First-principles data

- Zr3Ag in Pm-3n, lattice fixed to that of Zr3Zn: r²SCAN ρ(300 K) 61.7 micro-ohm cm
- diplatinum silicide (Pt2Si) in I4/mmm, +1% axial strain in the [001] direction: PBEsol ρ(300 K) 4.2 micro-ohm cm; vs observed: Pt2Si (I4/mmm): resistivity = 35.2 μΩ cm (film, 295 K, four-point probe)
- MgCo2B2 in I4/mmm: PBEsol ρ(300 K) 11.8 micro-ohm cm
- In2AlP3 in P-3m1, -3% biaxial strain in the (0001) plane: r²SCAN ρ(300 K) 47.8 micro-ohm cm